DFT results

## Cs2GeF6 (No. 225)
HSE06 hybrid DFT results
calculated smallest direct gap: 8.74 eV

## YRuPO (No. 129), wavelength: 633, thickness: 10
r²SCAN, for the best-conducting or the mean polarisation results
lowest plasmon resonance energy (max-conductivity or avg. polarization): 17.42 eV

## Hg2As3I (No. 15)
r²SCAN+rVV10 results
ΔHf: -0.1 eV per atom

## Li2CuNbS4 (No. 144)
r²SCAN with independent particles and HSE06's gap, where absorption reaches 1 per μm results
remark: by direct transitions alone, 0.20 eV above the indirect gap
photon energy at α = 1 × 10⁴ cm⁻¹: 3.24 eV

## CuBSeS (No. 24), temperature: 300, bands: hse06, carriers: holes, doping: 19
derived from HSE06 and from r²SCAN's bands fitted to HSE06's (with spin-orbit coupling) results
calculated band gap with SOC: 2.55 eV

## Na3VO4 (No. 4)
r2SCAN meta-GGA results
energy above the convex hull of competing phases: 13 meV/atom

## ScZr (Pm-3m)
r2SCAN meta-GGA results
ρ: 4.78 g/cm^3
energy above the convex hull of competing phases: 193 meV/atom
cohesive energy: 4.67 eV per atom
density of states at the Fermi level: 2.24 per eV per atom

## PbMgSe2 (No. 31)
DFT-LDA results
average volume per atom: 24 Å^3/atom

## AuThN (No. 129)
r2SCAN meta-GGA results
ΔHf: -1.4 eV per atom

## BaGa3Al2 (No. 139)
r²SCAN, from the optical spectrum results
Drude plasma frequency: 3.99 eV

## MoZn3 (Pm-3m)
r2SCAN meta-GGA results
average volume per atom: 14 Å^3/atom

## Na2Al2O(BO3)2 (P-31c)
r2SCAN meta-GGA results
ion-clamped dielectric constant: 2.40

## Hf2Mo3Ge (No. 194)
r2SCAN meta-GGA results
average volume per atom: 18 Å^3/atom

## LiAgAu2 (P4/mmm)
r²SCAN, for the best-conducting or the mean polarisation results
lowest plasmon resonance energy (max-conductivity or avg. polarization): 7.63 eV

## PbICl (No. 12)
r2SCAN meta-GGA results
ion-clamped dielectric constant: 6.11

## NaAsS2 (Cc)
HSE06 hybrid DFT results
calculated band gap Eg: 2.4 eV
observed: NaAsS2 (P21/c): band gap 2.23 eV

## La2Au2Cd (P4/mbm)
r2SCAN meta-GGA results
calculated band gap Eg: 0.0 eV

## YZnPS (No. 186), temperature: 300
Boltzmann equation in PET-MAD, on a structure that the potential relaxed and DFT didn't results
average lattice thermal conductivity at 300 K from the Boltzmann transport equation with a machine-learned potential: 7.09 W/mK
MLIP-BTE lattice thermal conductivity κL in the best-conducting direction at 300 K: 7.47 W/mK
κL along the lowest-κ direction at 300 K (MLIP, BTE): 6.32 W/mK
lattice thermal conductivity anisotropy ratio κ_max/κ_min at 300 K (BTE, machine-learned potential): 1.18
directionally averaged lattice thermal conductivity κL of the isotopically pure crystal at 300 K from the phonon BTE with an ML potential: 7.18 W/mK
average phonon linewidth-to-frequency ratio at 300 K from the Boltzmann transport equation with a machine-learned interatomic potential: 2.0 %

## ThPd3 (Pm-3m)
r2SCAN meta-GGA results
ΔHf: -0.9 eV per atom
observed: ThPd3 (P63/mmc): formation enthalpy -344.4 kJ/mol (high-temperature direct synthesis calorimetry)

## LiH4Cl5 (No. 82)
r2SCAN meta-GGA results
ρ: 1.61 g/cm^3
energy above the convex hull of competing phases: 43 meV/atom
cohesive energy: 2.58 eV per atom

## Al2SnTe4 (C2)
r2SCAN meta-GGA results
ΔHf: -0.4 eV per atom

## ScSiS (P4/nmm)
DFT (PBEsol) results
line resistivity at 8 nm linewidth and 300 K (square cross-section): 23.8 micro-ohm cm

## Ta3B4 (No. 71)
r2SCAN meta-GGA results
ΔHf: -0.8 eV per atom

## K2GeCl4F2 (No. 12)
r2SCAN meta-GGA results
ρ: 2.63 g/cm^3
energy above the convex hull of competing phases: 25 meV/atom
cohesive energy: 3.44 eV per atom

## RbF3 (R-3m)
HSE06 hybrid DFT results
calculated band gap Eg: 4.3 eV

## KCl3 (Pnma)
HSE06 hybrid DFT results
ΔHf: -1.0 eV per atom

## ZrBeAs (P4/nmm)
the learned potential PET-MAD, at its own relaxed structure and not DFT's results
MLIP-relaxed volume: 15.20 Å^3/atom
ML-potential energy of formation for structures optimised with the same potential: -0.552 eV per atom
machine-learned force field energy above the hull of competing phases at MLFF-optimised geometries: 356 meV/atom

## CsAu3Cd4 (P4/mmm)
r²SCAN+rVV10 results
largest plasma energy ħω_p along any direction: 4.74 eV
largest minus smallest principal plasma frequency: 0.48 eV

## NaAl2Ge2 (No. 164)
r2SCAN meta-GGA results
net magnetic moment μ: 0.0 Bohr magnetons per atom

## RbIF2 (No. 12)
an optimally tuned hybrid with spin-orbit coupling results
calculated band gap Eg: 6.4 eV

## NiCuH2 (No. 166)
r2SCAN meta-GGA results
average volume per atom: 7 Å^3/atom

## Ta2CAs (No. 194)
r2SCAN meta-GGA results
electrical resistivity at 300 K: 17 micro-ohm cm